| compound | symmetry | system | method | remark | result | measured |
|---|---|---|---|---|---|---|
| Pd$_{10}$TaHf | C2/m | - | PBEsol+SOC | - | density of states within about 0.4 eV of the Fermi level 0.536 states/eV per atom | - |
| CsSnFBr2 | P21/m | - | MACE-MPA-0 (machine-learned potential) | - | lowest optical phonon at the zone centre (negative if imaginary) -39.35 cm⁻¹ | - |
| W$_3$Te$_4$ | P6$_3$/m | - | HSE06 | without LO-TO splitting | top optical phonon 211 cm-1 | - |
| monoclinic aluminium niobate | - | uniaxial strain ε = +1.5% along [010] | r²SCAN | - | static permittivity 13.3 | unstrained AlNbO4 (C2/m): static permittivity 12 (ceramic, at microwave frequency) |
| MgLi$_3$Sc$_8$ | Cm | - | r²SCAN | - | density of states within about 0.4 eV of the Fermi level 1.270 states/eV per atom; highest zone-centre vibration of the computed cell 331.3 cm⁻¹ | - |
| CuHf$_4$C$_2$S | P-6m2 | - | HSE06 | - | density of states within about 0.2 eV of the Fermi level 0.483 states/eV per atom | - |
| VO (vanadium monoxide) | R-3m | - | r²SCAN | - | lattice constant a 2.644 Å; lattice constant c 8.629 Å; density 6.386 g/cm³; mean distance to the nearest neighbour 2.097 Å | VO (rock-salt, Fm-3m): density 5.758 g/cm³ (287 K) |
| Al$_2$GaP$_2$Sb | I-4m2 | +3% (001) biaxial strain, out-of-plane dimension fixed | HSE06 | - | computed smallest direct gap 1.788 eV | - |
| VAlSr$_2$O$_6$ | Fm-3m | - | PET-MAD-S 1.6 (machine-learned potential) | - | longitudinal speed of sound in a polycrystal 8.162 km/s; transverse speed of sound in a polycrystal 4.889 km/s; elastic Debye temperature 725.7 K | - |
| In$_2$NaClBr$_2$ | I4/mmm | - | PBEsol | - | mean electronic relative permittivity 5.659; long-wavelength refractive index (mean over directions) 2.379 | - |
| GaLiNiBa | R3m | - | r²SCAN | - | lowest optical phonon at the zone centre (negative if imaginary) 36.37 cm⁻¹ | - |
| niggliite (SnPt) | - | - | PET-OMat-S (machine-learned potential) | - | lowest optical phonon at the zone centre (negative if imaginary) 76.25 cm⁻¹ | - |
| Ti3Ga | Pm-3n | - | MS2 | doubtful: it includes the strain energy of another functional's geometry | energy of formation -0.32 eV/atom | - |
| GaPtV | F-43m | - | r²SCAN | - | mean electron mass 0.24 m_e | - |
| Tl$_2$MgSrCl$_6$ | R-3 | - | HSE06 | doubtful | mean electron mass 0.68 m_e | - |
| Sr2Ca4TeSeS4 | C2 | - | optB86b-vdW | - | computed band gap 1.93 eV | - |
| MnSiO$_3$ (manganese metasilicate) | R-3 | +0.8% (0001) biaxial strain | rigid-ion Morse (force field) | - | volume 10.0 Å³/atom | unstrained MnSiO3 (P-1): volume 11.50 Å³/atom (diffraction) |
| Sn$_4$CdSe$_5$ | I4/m | - | LDA | - | volume 25.0 Å³/atom | - |
| Mn$_2$SrSb$_2$ | I4/mmm | under 0.5 GPa | PBEsol+SOC | - | net moment 0.00 μB/atom | - |
| VAuBeO$_4$ | I-4 | - | HISS+SOC | - | computed band gap 2.65 eV | - |
| Hf$_2$CAl | R3m | - | r²SCAN+rVV10 | doubtful: it includes the strain energy of another functional's geometry | energy of formation -0.78 eV/atom | - |
| WTaN$_2$ | Pmc2$_1$ | - | PBEsol | - | density of states within about 0.2 eV of the Fermi level 0.578 states/eV per atom | - |
| CoAsS (cobalt arsenic sulfide) | Pmn2$_1$ | +3.6% [010]/[001] shear strain | PBEsol | - | density of states within about 0.2 eV of the Fermi level 0.090 states/eV per atom; energy relative to the unstrained cell 7.846 meV/atom; shear stress 4.886 GPa | - |
| AlCuLaSi$_2$ | I4mm | - | PET-OMat-S (machine-learned potential) | - | energy of formation -0.44 eV/atom | - |
| Fe$_2$CaS$_4$ | I4/m | - | evGW0@r²SCAN | - | computed band gap 3.54 eV | - |
| Al$_3$In$_3$Sb$_2$As$_4$ | P3m1 | -2% (11-20) biaxial strain | HSE06 | - | lattice constant a 4.235 Å; lattice constant c 20.55 Å; density 4.957 g/cm³; mean distance to the nearest neighbour 2.539 Å; shortest distance from Al to its first shell of neighbours 2.425 Å; longest distance from Al to its first shell of neighbours 2.631 Å | - |
| GaAg$_8$ | I4/mmm | - | SevenNet-l3i5 (machine-learned potential) | - | bulk modulus 86 GPa | - |
| Y3Al2InN6 | C2/m | - | r²SCAN0 | - | computed band gap 3.09 eV | - |
| CaLiBN$_2$ | I-4m2 | - | r²SCAN | - | mean electron mass 0.54 m_e | - |
| K$_2$NaF$_3$ | I4/mmm | - | HSE06 | - | mean electron mass 0.56 m_e | - |
| Fe$_3$WSi$_2$ | P4/mmm | - | HSE06 | - | lowest optical phonon at the zone centre (negative if imaginary) 131.2 cm⁻¹ | - |
| GaAuSeS | C2 | - | SevenNet-l3i5 (machine-learned potential) | - | bulk modulus 22 GPa | - |